alpha-WO3 in #129 by PET-MAD-S 1.6 (machine-learned potential) => mean atomic volume 14 Å^3/atom [experiment: volume 13.83 Å³/atom (diffraction)]
trigonal GaAl2PAs2 in #156, +2.25% biaxial strain in the (0001) plane by GFN1-xTB (tight binding) => mean atomic volume 23 Å^3/atom
trigonal CuGaO2 (copper gallium oxide) in #156, at 4 GPa by PBEsol+U => mean atomic volume 11 Å^3/atom [experiment: CuGaO2 (R-3m) at ambient pressure: volume 11.32 Å³/atom (diffraction)]
rhombohedral Cs2PbCl3I3 in #160 by PBEsol => mean atomic volume 39 Å^3/atom
tetragonal Ruddlesden-Popper Sr3Hf2O7 in #139, +1.2% uniaxial strain along [110] by PBE => mean atomic volume 15 Å^3/atom
AlBN2 in R3m, +0.5% uniaxial strain along [0001] by PET-MAD-S 1.6+D3(BJ) (machine-learned potential) => mean atomic volume 8 Å^3/atom
hexagonal MoReTe4 (molybdenum rhenium telluride) in #187, at 3 GPa by PBE+D3(BJ) => mean atomic volume 22 Å^3/atom
trigonal MgCd3Zn4O8 (magnesium cadmium zinc oxide) in #156, +0.5% uniaxial strain along [0001] by MACE-MPA-0 (machine-learned potential) => mean atomic volume 14 Å^3/atom
alpha-quartz SiO2 in #154 by non-SCC DFTB (tight binding) => mean atomic volume 12 Å^3/atom [experiment: volume 12.56 Å³/atom (diffraction)]
monoclinic Fe-Co-Ni compound Fe2Co3Ni in #8, +2.25% biaxial strain in the (100) plane by SevenNet-0 (machine-learned potential) => mean atomic volume 11 Å^3/atom
orthorhombic WMoS6 (tungsten molybdenum sulfide) in #51 by PBE => mean atomic volume 33 Å^3/atom
body-centered cubic Mg by PBE => mean atomic volume 23 Å^3/atom [experiment: Mg (P63/mmc): volume 23.24 Å³/atom (diffraction)]
trigonal CdAs2O6 in #162, +0.75% biaxial strain in the (0001) plane by PET-MAD-S 1.6+D3(BJ) (machine-learned potential) => mean atomic volume 11 Å^3/atom [experiment: unstrained CdAs2O6 (P-31m): volume 10.91 Å³/atom (293 K, diffraction)]
monoclinic Sn2Ge2SeTe3 in #8, +1.6% uniaxial strain along [001] by PBE => mean atomic volume 30 Å^3/atom
Pb in Fm-3m by PET-OMat-S (machine-learned potential) => mean atomic volume 33 Å^3/atom [experiment: volume 30.33 Å³/atom (diffraction)]
NaLiH2 in P4/mmm, -2% biaxial strain in the (001) plane by PET-OMAD-S+D3(BJ) (machine-learned potential) => mean atomic volume 10 Å^3/atom
orthorhombic LuAgSe2 (lutetium silver selenide) in #19, +2.4% uniaxial strain along [100] by r2SCAN => mean atomic volume 24 Å^3/atom
monoclinic ZnSiO3 in #12 by MACE-MPA-0+D3(BJ) (machine-learned potential) => mean atomic volume 10 Å^3/atom [experiment: ZnSiO3 (C2/c): volume 11.05 Å³/atom (diffraction)]
monoclinic AgS (silver sulfide) in #15 by PW91 => mean atomic volume 21 Å^3/atom
tetragonal Pb2TeSe in #123 by r²SCAN+rVV10 => mean atomic volume 32 Å^3/atom
tetragonal SrTi2SnO6 (strontium titanium tin oxide) in #123, at 4.5 GPa by r2SCAN => mean atomic volume 12 Å^3/atom
thortveitite-type Cd2As2O7 by PET-MAD-S 1.6 (machine-learned potential) => mean atomic volume 14 Å^3/atom [experiment: volume 13.55 Å³/atom (293 K, diffraction)]
rhombohedral BaTiO3, at 12 GPa by PBE => mean atomic volume 12 Å^3/atom [experiment: BaTiO3 (R3m) at ambient pressure: volume 12.84 Å³/atom (diffraction)]
trigonal IrNi7Si4 (iridium nickel silicide) in #164 by PET-OMat-S (machine-learned potential) => mean atomic volume 11 Å^3/atom